DFT results

Calculations on AgCoNiO4 in No. 13 with HSE06 hybrid DFT yield a phonon thermal conductivity along a at 300 K from the BTE with HSE06 force constants of 20.64 W/mK, a lattice thermal conductivity along the b axis at 300 K from the Boltzmann transport equation with HSE06 of 55.25 W/mK, a κL along c at 300 K (HSE06, phonon BTE) of 63.67 W/mK, a thermal-conductivity-weighted median phonon mean free path at 300 K from HSE06 BTE calculations of 52.2 nm, a directionally averaged lattice thermal conductivity κL of the isotopically pure crystal at 300 K from the HSE06 phonon BTE of 47.93 W/mK and a four-phonon scattering fraction for heat-carrying phonons at 300 K (BTE, HSE06) of 9.0 %.

Calculations on tantalum oxytriiodide (TaOI3) in No. 12 with r2SCAN+rVV10 yield a total magnetic moment per atom of 0.00 μ_B/atom.

With Boltzmann equation in r2SCAN+rVV10, we obtain for beryllium imide (BeNH) in No. 164 a mean phonon Γ/ω at 300 K (r2SCAN BTE) of 89.05 %.

Calculations on Al2MgPd2Pt in No. 26 with r2SCAN meta-GGA yield a calculated VBM–CBM gap of 0.00 eV.

With r2SCAN+rVV10, we obtain for a (213)-oriented Mo2Tc surface in No. 139 a specific surface energy of 3.35 J/m².

With G0W0@r2SCAN, we obtain for TaGe2 in P6222 a τe at 2 eV (G₀W₀) of 13.6 fs, an inelastic mean free path of electrons at 2 eV from one-shot GW of 4.9 nm, an inelastic mean free path of electrons at 5 eV from one-shot GW of 1.3 nm, a G0W0 hole lifetime at 2 eV of 14.6 fs and an inelastic scattering length of holes at 2 eV in the G0W0 approximation of 4.4 nm.

Calculations on Cu2In4Se7 in No. 5 (bands: hse06, direction: fastest, kelvin: 300, field: 20, length: 50) with ensemble Monte Carlo (on r2SCAN's valleys corrected by HSE06) yield a transient electron drift velocity averaged over the initial 50 nm at 20 kV/cm of 1.79 10⁷ cm/s and an electron mobility parallel to the electric field (Monte Carlo) of 2200 cm2/V·s.

Calculations on AlO8Te2V in No. 14 with r2SCAN+D4 yield a cell volume per atom of 12.8 A^3/atom. Experimentally, it has a volume of 13.05 Å³/atom (298 K, diffraction).

Calculations on zircon-type tantalum borate with r2SCAN meta-GGA yield a mean linear thermal expansion coefficient at 300 K within the full quasi-harmonic approximation (r2SCAN) of 3.1 ×10⁻⁶ K⁻¹ and a fraction of the positive contribution to thermal expansion canceled by modes with negative Grüneisen parameters at 300 K (r2SCAN) of 2 %.

With r2SCAN meta-GGA, we obtain for MgNa2Nb4O8 in No. 10 a calculated smallest direct gap of 1.74 eV.

Calculations on Hf2As3 in P4/nmm with r2SCAN meta-GGA yield a calculated density of 9.77 g/cc, a ΔE vs. competing phases of 38 meV per atom, a cohesive energy Ec of 5.19 eV atom⁻¹ and an electronic DOS g(EF) of 0.23 per eV per atom.

Calculations on BaF2O3W in No. 31 with HSE06, of the electrons alone, at long wavelengths yield an optical birefringence of 0.191 and a real part of the refractive index of 1.681.

Calculations on TaNb5InSb in Pmm2 with r2SCAN meta-GGA yield a total magnetic moment per atom of 0.00 μ_B/atom.

With r2SCAN meta-GGA, we obtain for a (211)-oriented As2Mg surface in No. 98 (remark: may be polar) a specific surface energy of 0.66 J/m².

Calculations on Tl2In in Immm with optB86b-vdW yield a cell volume per atom of 28.4 A^3/atom.

Calculations on In4Li2MgPt4Ti4 in No. 111 with r2SCAN meta-GGA yield a shear modulus G of 60 GPa and a Young's modulus of 157 GPa.

Calculations on Al2FeSi2 in No. 12 with r2SCAN+DMFT at 600 K with a fixed double counting yield a DMFT luminous transmittance of a 10 nm thick metallic film of 15 %, a calculated paramagnetic-state gap in the dynamical mean-field theory calculation of optical properties of 0.0 eV, a DMFT optical spectral weight below 0.5 eV relative to band theory of 91 %, an absorption coefficient at a wavelength of 5000 nm from dynamical mean-field theory of 31.7 per μm, a DMFT reflectance at 5000 nm of 88 % and a DMFT solar absorptance of a flat surface of 45 %.

Calculations on silicon phosphide (SiP) in No. 84 with r2SCAN meta-GGA yield a calculated density of 2.01 g/cc, a ΔE vs. competing phases of 26 meV per atom and a cohesive energy Ec of 4.19 eV atom⁻¹. As measured, SiP (Cmc21) has a density of 2.4 g/cm³ (powder).

With r2SCAN meta-GGA, we obtain for RaTcO3 in Pm-3m a total magnetic moment per atom of 0.00 μ_B/atom.

Calculations on AlB4Mg2O in No. 166 (spin-orbit: if heavy) with r2SCAN meta-GGA yield a 300 K resistivity of 8-nm-wide square nanowires from r2SCAN, corrected for spin-orbit interaction where applicable of 9.9 μΩ·cm.

With r2SCAN meta-GGA, we obtain for B6Co20MoTa2 in No. 225 a site magnetic moment (max.) of 1.47 Bohr magnetons, a saturation magnetization of 0.96 T, a magnitude of the spin polarization at the Fermi level of 49 % and an E(lowest non-FM order) − E(FM) of 37 meV per magnetic atom.

With Boltzmann equation in r2SCAN, we obtain for CaMgO6Sn2 in No. 146 (temperature: 300) an orientation-averaged phonon thermal conductivity at 300 K from r²SCAN Boltzmann transport calculations of 9.13 W/mK, a lattice thermal conductivity along the least conductive direction at 300 K (r2SCAN) of 7.40 W/mK, a lattice thermal conductivity anisotropy ratio κ_max/κ_min at 300 K (BTE, r2SCAN) of 1.35, a mean phonon Γ/ω at 300 K (r2SCAN BTE) of 1.54 % and a r2SCAN BTE coherent share of κ_lat at 300 K of 3.02 %.

With r2SCAN meta-GGA, we obtain for CdLa2Sr2Tl2Zn in No. 115 a formation enthalpy of -0.43 eV atom⁻¹.

With HSE06 hybrid DFT, we obtain for GeO4S in No. 62 a calculated VBM–CBM gap of 6.03 eV.